Q: What does HSE06@PBE give for GeSiC2 (R3m) (-2.4% biaxial strain in the (11-20) plane)?
A: The calculated band-gap energy is 0.94 eV.

Task: estimate the GW (G0W0@PBE) result for CaMg2As2 (P-3m1) (on the lattice of CaMg2Sb2).
Answer: calculated band-gap energy 1.28 eV

Q: What does GW (G0W0@PBE) give for tetragonal PbTiO3 (P4mm) (+0.8% biaxial strain in the (001) plane)?
A: The calculated band-gap energy is 3.49 eV.

Task: estimate the GW (G0W0@PBE) result for 2H-carborundum (+2.4% uniaxial strain along [0001]).
Answer: calculated band-gap energy 2.97 eV
When unstrained SiC (2H, P63mc) is measured, the band gap is 3.2 eV.

Q: What does LAK give for 2H delafossite copper indium oxide?
A: The calculated band-gap energy is 0.85 eV.

Q: What does LDA give for GaAlN2 (R-3m) (-0.8% uniaxial strain along [0001])?
A: The calculated band-gap energy is 2.22 eV.

Q: What does LAK give for B1 lead sulphide (-1.5% biaxial strain in the (001) plane)?
A: The calculated band-gap energy is 1.18 eV.
As measured, unstrained PbS (Fm-3m) has a band gap of 0.41 eV (powder, diffuse reflectance).

Task: estimate the r2SCAN+D3(BJ) result for GeSSe (P3m1).
Answer: calculated band-gap energy 0.31 eV

Task: estimate the PBE result for AgCNi3 (Pm-3m).
Answer: calculated band-gap energy 0.00 eV

Task: estimate the HSE06 result for cuprite dicopper oxide (at 4 GPa).
Answer: calculated band-gap energy 2.14 eV
Experiment gives Cu2O (Pn-3m) at ambient pressure a band gap of 2.17 eV (0 K).

Task: estimate the HSE06@PBE result for rock-salt SrSe (Fm-3m) (+3% biaxial strain in the (001) plane, other dimensions held).
Answer: calculated band-gap energy 3.17 eV
Experiment gives unstrained SrSe (Fm-3m) a band gap of 3.81 eV (single crystal, optical spectra).

Task: estimate the PBE0@PBE result for cubic boron monoarsenide (-1.5% biaxial strain in the (001) plane).
Answer: calculated band-gap energy 2.26 eV
Experiment gives unstrained BAs (cubic (zinc blende), F-43m) a band gap of 1.82 eV (single crystal, 300 K, UV-visible absorption).

Q: What does PBEsol give for ZnTe (F-43m) (+3% biaxial strain in the (001) plane)?
A: The calculated band-gap energy is 0.99 eV.
Measurements on unstrained ZnTe (zinc blende, F-43m) find a band gap of 2.25 eV.

Q: What does HSEsol give for SrCd2P2 (P-3m1) (on the lattice of SrZn2P2)?
A: The calculated band-gap energy is 1.48 eV.

Task: estimate the HSE06@PBE result for PtS (P42/mmc) (-3% biaxial strain in the (001) plane).
Answer: calculated band-gap energy 1.33 eV
Experiment gives unstrained PtS (P42/mmc) a band gap of 0.64 eV (thermal gap).

Task: estimate the PBE result for C15 HfW2 (Fd-3m).
Answer: calculated band-gap energy 0.00 eV